DFT results

We ran PBEsol on Pt3O8 (space group R-3) (+2% biaxial strain in the (0001) plane) and found that its N(E) within ~0.4 eV of EF is 0.672 states/eV per atom, its strain energy per atom is 5.923 meV atom⁻¹ and its average in-plane normal stress (+ tensile, − compressive) is 4.557 GPa.
We ran rev-vdW-DF2 on Sb3S3O2 (space group I4/mmm) (-1.5% biaxial strain in the (001) plane) and found that its strain energy per atom is 6.019 meV atom⁻¹ and its average in-plane normal stress (+ tensile, − compressive) is -3.268 GPa.
When MnC18N5H16O4 (space group P-1) (+1.5% uniaxial strain along [001]) is calculated with HSE06, the max. atomic spin moment ms is 3.433 μ_B.
We ran PET-OMat-S (machine-learned potential) on ZrTi3B2 (space group P-1) and found that its polycrystalline shear wave velocity is 3.925 km s⁻¹ and its Debye temperature derived from elastic moduli is 538.3 K.
When RbAuF6 (space group R-3) is calculated with rSCAN (remark: doubtful: it includes the strain energy of another functional's geometry), the ΔHf is -1.68 eV per atom.
When Rb2AgCoCl6 (space group P-3m1) is calculated with B3LYP, the calculated band gap is 2.75 eV.
When AlVO4 (space group Cmcm) is calculated with HSE06, the calculated direct band gap is 4.835 eV and the reciprocal of the direction-averaged inverse hole effective mass is 1.844 m_0.
When Ti4FeRh (space group P4/mmm) is calculated with MS2 (remark: doubtful: it includes the strain energy of another functional's geometry), the ΔHf is -0.45 eV per atom.
When CrAl (space group P4/nmm) is calculated with HSE06, the N(E) within ~0.2 eV of EF is 0.288 states/eV per atom, the average band velocity magnitude at EF is 5.614 10⁵ m/s, the Hill shear modulus is 126.6 GPa, the isotropic Young's modulus in the Voigt–Reuss–Hill (VRH) scheme is 305.1 GPa, the stiffness matrix element C11 is 348.2 GPa and the stiffness matrix element C12 is 88.87 GPa.
We ran r2SCAN+rVV10 on MoRu5 (space group Cmmm) (+2% biaxial strain in the (001) plane) and found that its N(E) within ~0.2 eV of EF is 1.050 states/eV per atom.
When Na2Ge2Se5 (space group P21/c) is calculated with vdW-DF-C09, the ΔHf is -0.59 eV per atom.
When CO2 (space group Pa-3) (at 1 GPa) is calculated with HSE06+D3, the lowest zone-centre optic mode frequency (negative when imaginary) is 75.24 1/cm.
We ran HLE16 on Hf4ZrS6Se4 (space group P3m1) (at 0.5 GPa) and found that its conduction-band effective mass is 0.75 m_0.
We ran MACE-MPA-0 (machine-learned potential) on VAu2 (space group P6/mmm) (remark: not the ground state) and found that its stiffness matrix element C44 is 8.50 GPa, its polycrystalline Poisson's ratio ν (Hill average) is 0.428, its polycrystalline longitudinal sound velocity is 3.195 km s⁻¹, its polycrystalline shear wave velocity is 1.133 km s⁻¹ and its Debye temperature derived from elastic moduli is 149.5 K.
We ran HSE06 on UCo4Sn (space group F-43m) (+1.5% uniaxial strain along [111]) and found that its average volume per atom is 13.5 Å3/atom.
We ran SevenNet-l3i5 (machine-learned potential) on CaAgAs (space group P63mc) and found that its average volume per atom is 22.6 Å3/atom. In the lab, CaAgAs (P-62m) shows a volume of 21.32 Å³/atom (diffraction).
When C4H4GaI3N2 (space group P-1) (-3.6% biaxial strain in the (010) plane) is calculated with r2SCAN+D3(BJ) (remark: doubtful), the conduction-band effective mass is 3.91 m_0.
When Mg2Sc2Li (space group I4/mmm) (on the lattice of Mg2Sc2Cu) is calculated with PET-OMat-S (machine-learned potential), the Hill shear modulus is 15.74 GPa, the isotropic Young's modulus in the Voigt–Reuss–Hill (VRH) scheme is 42.56 GPa, the stiffness matrix element C11 is 74.32 GPa, the stiffness matrix element C12 is 27.66 GPa, the stiffness matrix element C13 is 47.82 GPa and the stiffness matrix element C33 is 47.12 GPa.
When CuGe2As3 (space group Imm2) is calculated with r²SCAN (remark: doubtful: the average over energy may be far from the value at the Fermi level itself, and can even change the other way), the N(E) within ~0.2 eV of EF is 0.090 states/eV per atom.
We ran PBEsol on Ti2BAs (space group Cmcm) and found that its average volume per atom is 13.3 Å3/atom.
We ran rev-vdW-DF2 on WSeTe (space group P1) and found that its average volume per atom is 24.0 Å3/atom.
We ran r²SCAN on SrLaO4 (space group Cm) and found that its unit-cell parameter a is 6.995 Å, its length of lattice vector b is 4.094 Å, its c is 6.812 Å, its density ρ is 4.982 g/cc and its average nearest-neighbor distance is 2.019 Å.
We ran r2SCAN+D3(BJ) on LiO2Br (space group P42/ncm) (remark: doubtful) and found that its reciprocal of the direction-averaged inverse hole effective mass is 2.173 m_0.
We ran r2SCAN+D3(BJ) on body-centered cubic Ar and found that its total energy relative to the hexagonal close-packed (A3) phase is 4.92 meV atom⁻¹.
When BaAl2Mn2O8 (space group P-3) is calculated with revPBE0, the magnetic moment is 0.46 μB per atom.
We ran r²SCAN on UCoP2 (space group P4/nmm) (+1% uniaxial strain along [001]) (remark: doubtful) and found that its average volume per atom is 16.2 Å3/atom.
We ran revTPSS on YHfNi2 (space group P4/mmm) and found that its N(E) within ~0.2 eV of EF is 0.844 states/eV per atom and its average band velocity magnitude at EF is 3.768 10⁵ m/s.
We ran PBEsol on Ta2MoCoIr2Si3 (space group Amm2) and found that its density ρ is 13.06 g/cc, its average nearest-neighbor distance is 2.416 Å, its unit-cell parameter a is 3.796 Å, its length of lattice vector b is 10.60 Å, its c is 6.228 Å and its average Ta-site bond length (15 nearest neighbors) is 2.902 Å.
When In2O3 (space group C2/m) (at 15 GPa) is calculated with r²SCAN, the conduction-band effective mass is 0.19 m_0. Experiment gives In2O3 (cubic, Ia-3) at ambient pressure an electron mass of 0.3 m_e.
We ran SCAN on V3Se2Te4 (space group P3m1) and found that its magnetic moment is 0.34 μB per atom.
When SnSe (space group P21/m) is calculated with vdW-DF-C09, the conduction-band effective mass is 0.21 m_0.
We ran PBEsol on Au2In3Sb2 (space group Fmm2) (at 2 GPa) and found that its maximum first-shell bond length around gold is 3.296 Å and its volumetric strain is -2.848 %.